Formula & Symmetry & System & experiment & Theory & Calculated band gap E$_g$ [eV] \\
\hline
Bi2OTe2 & C2/m & - & - & HSE06+D3(BJ) & 0.4 \\
HfMoNiTi & F$\bar{4}$3m, no. 216 & - & - & HSE & 0.0 \\
anatase TiO2 & I41/amd & -0.8% uniaxial strain along [001] & unstrained TiO2 (anatase, I41/amd): band gap 3.2 eV (bulk value) & GGA-PBEsol & 2.1 \\
rock-salt GeSe & Fm-3m & - & GeSe (orthorhombic, Pnma): band gap 1.1 eV (indirect) & HISS & 0.3 \\
MgV2O6 & C2/m & - & - & r²SCAN & 3.0 \\
Br$_2$Cl$_2$Li$_2$Mg & Cmmm, no. 65 & - & - & PBE0 & 7.0 \\
IrNb$_3$Ni$_2$ & P4/mmm, no. 123 & - & - & HSE & 0.0 \\
Au$_2$BaGa$_2$ & I4/mmm, no. 139 & uniaxially strained by +0.75% along [001] & - & HSE & 0.0 \\
AgCuHgS$_4$Sn & I$\bar{4}$, no. 82 & - & - & PBE0 & 1.5 \\
ZrInSn & Cmcm & - & - & HSE12s & 0.0 \\
ordered GaP$_{0.5}$As$_{0.25}$Sb$_{0.25}$ & Pmm2, no. 25 & - & - & HSE06@PBE & 1.1 \\
Nb$_2$Ru & P$\bar{3}$m1, no. 164 & external pressure of 4 GPa & - & HISS & 0.0 \\
NbTa2Ru3 & Cmmm & - & - & BEEF-vdW & 0.0 \\
magnesium gallium selenide & Cmcm, no. 63 & - & MgGa2Se4 (defect chalcopyrite-like, tetragonal, I-4): band gap 2.96 eV (powder, 300 K, UV-Vis-NIR diffuse reflectance) & r²SCAN & 0.0 \\
C$_3$GeSi$_4$ & P$\bar{4}$3m, no. 215 & (001) in-plane biaxial strain of -1.6% & - & r2SCAN+D3(BJ) & 0.0 \\
CHfInNb & P$\bar{3}$m1, no. 164 & - & - & HSE & 0.0 \\